Calculated properties

* alpha-NiS: GGA-PBEsol (remark: doubtful) mean Fermi velocity 3.549 10⁵ m/s
* ScTi3N4 (Cmmm): revPBE density of states within about 0.2 eV of the Fermi level 0.377 states/eV per atom
* Au₆Cs₄S₅ (P31m, #157): GGA-PBEsol calculated band gap 2.23 eV
* Au2In2SnSb (Pmm2): PW91 density of states within about 0.4 eV of the Fermi level 0.383 states/eV per atom
* CsCl-type ZnAg, [110] axis strained uniaxially by +1.5%: GGA-PBE density of states within about 0.2 eV of the Fermi level 0.254 states/eV per atom, mean Fermi velocity 13.98 10⁵ m/s
* ordered Ru₂Ge₀.₅Si₀.₅ (P6̄m2, #187), at p = 6 GPa: DFT-LDA calculated band gap 0.00 eV
* LaTa3O9 (C2/m), -1% uniaxial strain along [010]: GGA-PBEsol calculated band gap 2.31 eV [experimental value: unstrained LaTa3O9 (perovskite): band gap = 3.87 eV]
* CrHf₄N₅ (I4/m, #87): RPBE calculated band gap 0.00 eV
* SnGe2S3 (Cm): r2SCAN meta-GGA energy of formation -0.25 eV per atom
* Ga₃Ti₂Hf₃ (P6₃/mcm, #193), (0001) in-plane biaxial strain of -1.2%: r2SCAN meta-GGA (remark: doubtful: the average over energy may be far from the value at the Fermi level itself, and can even change the other way) density of states within about 0.4 eV of the Fermi level 0.748 states/eV per atom
* ReSTe (P6̄m2, #187): DFT-LDA density of states within about 0.2 eV of the Fermi level 0.886 states/eV per atom
* CeVO4 (I41/amd), +1.6% biaxial strain in the (100) plane, other dimensions held: SevenNet-l3i5 (machine-learned potential) energy relative to the unstrained cell 6.343 meV/atom, mean in-plane stress, positive in tension 4.096 GPa
* As₂Se₃, 2D sheet: RPBE+D3 ionization potential 5.07 eV
* 3C-SiC (F4̄3m, #216): GFN1-xTB (tight binding) energy relative to the R3m structure -10.70 meV/atom
* GaIn₂As₃ (I4̄m2, #119): revPBE+D3 shear modulus (Hill average) 28.01 GPa, Young's modulus (Hill average) 72.24 GPa, elastic constant C11 100.1 GPa, elastic constant C12 24.87 GPa, elastic constant C13 45.38 GPa, elastic constant C33 83.03 GPa
* ordered Sc₀.₅In₀.₅N (C2/m, #12): mBJ hole mass (harmonic mean over directions) 0.803 m_e
* ZnCuS₂ (C2/m, #12): GGA-PBEsol lattice constant a 6.636 Å, lattice constant b 3.435 Å, lattice constant c 5.979 Å, density 4.966 g/cm³, mean distance to the nearest neighbour 2.310 Å, β of the conventional cell 108.7 °
* ordered MgSn₀.₅Ge₀.₅O₃ (R3, #146): SevenNet-l3i5+D3(BJ) (machine-learned potential) shear modulus (Hill average) 95.08 GPa, Young's modulus (Hill average) 242.0 GPa, elastic constant C11 315.9 GPa, elastic constant C12 124.0 GPa, elastic constant C13 107.3 GPa, elastic constant C33 289.2 GPa
* NiW2 (Fm-3m): GGA-PBEsol volume 15.5 Å³ per atom
* CsCl-type HgMn (Pm-3m): GGA-PBEsol volume 16.9 Å³ per atom [experimental value: volume = 18.21 Å³/atom (diffraction)]
* rocksalt CaS (Fm3̄m, #225): GGA-PBEsol calculated band gap 2.16 eV [experimental value: band gap = 4.41 eV]
* alpha-CaF₂, ε = +1.5% along [110], all other strain components zero: PBE+D3(BJ) (remark: without LO-TO splitting) top optical phonon 317 cm⁻¹ [experimental value: unstrained CaF2 (fluorite, Fm-3m): highest zone-centre phonon = 320 cm⁻¹ (Raman spectroscopy)]
* ordered Mg₀.₅Zn₀.₅O (R3m, #160), (0001) in-plane biaxial strain of +2.4%, no out-of-plane cell relaxation: GGA-PBEsol (remark: without LO-TO splitting) top optical phonon 513 cm⁻¹
* NiAuPd₂Ge₂ (P6̄m2, #187): DFT-LDA density of states within about 0.2 eV of the Fermi level 0.541 states/eV per atom